## CoRh2Zn (Fm-3m, #225)
DFT (r2SCAN) results
maximum local moment m_max: 2.44 μB
spontaneous magnetization: 0.85 T
spin polarization ratio at the Fermi energy (absolute value): 81 %
ferromagnetic stabilization energy relative to the lowest competing magnetic order: 198 meV per magnetic atom

## Hf2MnOs (Fm-3m, #225)
DFT (r2SCAN) results
net spin moment: 0.4 μ_B/atom

## Na3PtO4 (P2/c, #13)
DFT (r2SCAN) results
elastic shear modulus: 50 GPa
E-modulus: 124 GPa

## LiP3H2 (Pc)
DFT (r2SCAN) results
net spin moment: 0.0 μ_B/atom

## CdCl2(0001) surface (R-3m, #166)
band alignment in G0W0 (on r²SCAN's bands) results
G0W0 ionization potential: 9.77 eV
EA (G0W0, most stable surface): 3.82 eV

## Mg3MnBe2Al3 (P-62m, #189)
DFT (PBEsol) results
elastic shear modulus: 31 GPa
E-modulus: 81 GPa

## KSH(10-1) surface (P2_1/m, #11)
DFT (r2SCAN) results
surface formation energy: 0.2 J m⁻²

## AlP (P4_2/mnm, #136)
r²SCAN+rVV10 results
volume per atom: 21 Å^3/atom

## NaTi4S8 (F-43m), (311) surface
DFT (r2SCAN) results
surface formation energy: 0.4 J m⁻²

## Nb7VO20 (Immm, #71)
PBEsol, with faces that a learned potential relaxed and DFT didn't results
energy of formation of a 5 nm nanocrystal based on surface slabs optimised with an ML potential instead of DFT: -2.546 eV/atom

## WNi10Cu6Al(001) surface (Pmm2, #25)
RPBE results
E_ads(H) from RPBE: -0.43 eV
OH adsorption energy using the revised PBE functional of Hammer, Hansen and Nørskov: -0.12 eV
ΔE(*H) − ΔE(*OH) (GGA-RPBE): -0.31 eV

## NbRuSi2 (Pnma)
DFT (r2SCAN) results
ΔH_f: -0.6 eV/atom

## bixbyite Sc2O3
hybrid DFT (HSE06) results
calculated smallest direct band-gap energy E_g,dir: 5.70 eV
experimental value: band gap 6.3 eV

## FeCo4Ge (Cmme, #67)
DFT (r2SCAN) results
calculated electronic band gap: 0.0 eV

## Ta2Pb (P4/nmm, #129)
DFT (r2SCAN) results
volume per atom: 23 Å^3/atom

## BeAl2O4 (Pmma, #51)
DFT (r2SCAN) results
compression modulus: 226 GPa
experimental value: BeAl2O4 (olivine, Pnma): bulk modulus 242 GPa (single crystal, 300 K, isothermal, K' fixed at 4, natural sample, high-pressure X-ray diffraction)

## Bi2O3 (P4/nmm, #129)
r²SCAN+D4 results
elastic shear modulus: 32 GPa
E-modulus: 80 GPa
experimental value: Bi2O3 (β (tetragonal)): Young's modulus 90 GPa (490 nm film on fused quartz, (021) oriented, nanoindentation)

## Pb3CdRu4O14 (R-3m), (10-14) surface
DFT (r2SCAN) results
surface formation energy: 1.1 J m⁻²

## Sr2TaN3(110) surface (Cmcm, #63)
DFT (r2SCAN) results
remark: on (110), next to N and Sr
energy barrier for H2 dissociation from the molecularly adsorbed state (r²SCAN): 0.14 eV
TS energy for H2 bond scission calculated with the r2SCAN meta-GGA: -0.08 eV

## LaBiMgTiO6 (R3, #146)
DFT (r2SCAN) results
elastic shear modulus: 71 GPa
E-modulus: 177 GPa

## KTlTa2Te2O12(301) surface (Imm2, #44)
DFT (r2SCAN) results
remark: may be polar
surface formation energy: 1.1 J m⁻²

## Ba2HgSe2 (P42/mcm)
r²SCAN+rVV10 results
elastic shear modulus: 10 GPa
E-modulus: 28 GPa

## KC2PO4N4H6 (Fdd2)
DFT (r2SCAN) results
self-trapped hole (STH) level above E_v: 1.70 eV
self-trapping energy E_ST of a hole: 0.73 eV

## Cu3Ru4O12 (Im-3, #204)
r²SCAN+U results
volumetric mass density: 6.56 g/cm³
signed distance to the hull of all other phases (positive above): -3 meV per atom
DOS(E_F): 0.25 per eV per atom